Computed values

r2SCAN meta-GGA gives a neutral Zn vacancy in LaAg2Zn in R-3m (32-atom cell) a density of states within about 0.4 eV of the Fermi level of 0.643 states/eV per atom.

HSE06+D3(BJ) predicts that rhombohedral MoWSSe3 in R3m has a theoretical widest gap near the Fermi level of 1.034 eV and a theoretical gap between filled and empty levels of 1.034 eV.

DFT (PBEsol) gives BaSrCa2Au4In4 in C2/m a volume of 26 Å³ per atom.

r2SCAN meta-GGA gives monoclinic Pt4Ca3Si2(010) surface in C2/m (6.4 Å thick film) a density of states within about 0.2 eV of the Fermi level of 0.457 states/eV per atom.

HSE06 hybrid DFT gives monoclinic AlWO4 in P21/c (remark: doubtful: it includes the strain energy of another functional's geometry) a formation energy of -2.3 eV per atom.

DFT (PBEsol) predicts that orthorhombic Ta3Sc3Cd2Mg in Fmm2 has a mean distance from Cd to its 12 nearest neighbours of 3.085 Å.

r2SCAN+D3(BJ) predicts that the (100) surface of YCuBi2 in P4/nmm (4.5 Å film) has a surface energy of 0.7 J/m².

BEEF-vdW gives monoclinic HfSSe in Cm a theoretical band gap of 0.7 eV.

DFT (PBEsol) gives a Mg_{Ti} center (site 1 of 6) in Magnéli phase Ti5O9 (on 1 of 10 sublattice sites) a density of states within about 0.4 eV of the Fermi level of 0.486 states/eV per atom, a spin polarisation near the Fermi level of 11.33 %, a net spin moment of the cell of 0.832 μB and a largest spin moment on one atom of 0.102 μB.

r2SCAN+SOC gives orthorhombic PtLaSiGe in Amm2 a formation energy of -1.0 eV per atom.

HSE06 hybrid DFT predicts that rhombohedral SnTi2N(11-20) surface in R3m (4.6 Å thick film) has a theoretical band gap of 0.0 eV.

DFT (PBEsol) predicts that an Au_{Pt} center in tetragonal PtCo2Ti in P4/mmm (25% Au doping) has a density of states within about 0.4 eV of the Fermi level of 0.938 states/eV per atom, a spin polarisation near the Fermi level of -40.59 %, a net spin moment of the cell of 5.638 μB and a largest spin moment on one atom of 0.873 μB.

AM05 predicts that Pb4SnSe4Te in R-3m (remark: doubtful) has a hole mass (harmonic mean over directions) of 0.103 m_e.

mBJ gives a Cr_{Sn} center in rocksalt stannous selenide (on 1 of 16 sublattice sites) a theoretical gap between filled and empty levels of 0.000 eV.

PBEsol+D3(BJ) gives orthorhombic B2NP in Pmc21 (remark: doubtful: it includes the strain energy of another functional's geometry) a formation energy of -0.5 eV per atom.

DFT (PBEsol) gives the (100) surface of Cd4AsSe2I in I-42m (9.3 Å film) an electron affinity of 4.0 eV.

HSE06 hybrid DFT predicts that a Si_{Rh} center in L12 Rh3Nb (16.7% Si doping) has a density of states within about 0.4 eV of the Fermi level of 0.654 states/eV per atom.

PBEsol+DMFT gives a neutral Sc_{Co} center in tetragonal CoRh2ScB in P4/mmm (30 atoms per supercell) a largest lasting moment of a d shell in the paramagnet of 0.622 μB and a largest instantaneous moment of a d shell of 1.445 μB.

MS-PBEl gives the (100) surface of YbNi2P2 in I4/mmm (11.5 Å film) (remark: doubtful: it includes the strain energy of another functional's geometry) a surface energy of 1.3 J/m².

r2SCAN meta-GGA gives a neutral Co_{Zn} center in monoclinic ZnCoO2 in Pc (32 atoms per supercell) a density of states within about 0.4 eV of the Fermi level of 0.230 states/eV per atom, a spin polarisation near the Fermi level of -3.17 %, a net spin moment of the cell of 3 μB and a largest spin moment on one atom of 2.346 μB.

SevenNet-0 (machine-learned potential) gives a N_{O} center in orthorhombic OsOCl2 in Immm (on 1 of 9 sublattice sites) (remark: doubtful: it includes the strain energy of another functional's geometry) a substitution energy of 2.3 eV.

r2SCAN meta-GGA gives Zr2Ga in I4/mcm a volume of 20 Å³ per atom. In experiments on Zr2Ga (I4/mcm), the volume is 20.39 Å³/atom (diffraction).

HSE06 hybrid DFT predicts that orthorhombic Cd2MgSSe2 in Imm2 has a lattice constant a of 4.233 Å, a lattice constant b of 12.73 Å, a lattice constant c of 5.968 Å, a density of 4.536 g/cm³, a mean distance to the nearest neighbour of 2.538 Å and a shortest distance between two atoms of 2.480 Å.

HSE06 hybrid DFT gives a neutral Zr_{Hf} center in monoclinic TiZrHf2O8 in C2/m (36 atoms per supercell) a theoretical widest gap near the Fermi level of 4.165 eV and a theoretical gap between filled and empty levels of 4.165 eV.

PBEsol+D3(BJ) gives rhombohedral BiZnK2Cs2Sb in R3m a theoretical band gap of 0.8 eV.

HSE06 hybrid DFT predicts that a Si_{Ge} center in tetragonal Y2GeMoO8 in I-4 (on 1 of 4 sublattice sites) (remark: doubtful: it includes the strain energy of another functional's geometry) has a substitution energy of -3.1 eV.

r2SCAN meta-GGA predicts that tetragonal Al4RhRu3 in I4/mmm has a density of states within about 0.2 eV of the Fermi level of 0.544 states/eV per atom.

HISS gives tetragonal Al2Zn2Ca(100) surface in I4/mmm (8.2 Å thick film) (remark: doubtful: it includes the strain energy of another functional's geometry) a surface energy of 1.1 J/m².

r2SCAN meta-GGA predicts that a neutral V_{Se} center (site 2 of 4) in monoclinic BaGe3Se4 in Pm (32-atom supercell, referenced to the pure elements) has a formation energy of 2.5 eV.

r2SCAN meta-GGA gives Bi substituting for Co in L10 CoPt in P4/mmm (1 in 16) (remark: doubtful) a net spin moment of the cell of 36.05 μB.

r2SCAN meta-GGA gives a neutral Be_{i} center in monoclinic Zn5BeS3Se3 in Cm (36 atoms per supercell) a theoretical widest gap near the Fermi level of 1.604 eV and a theoretical gap between filled and empty levels of 1.604 eV.

DFT (PBEsol) gives tetragonal AlLa2Si2 in P4/mbm a density of states within about 0.4 eV of the Fermi level of 0.453 states/eV per atom.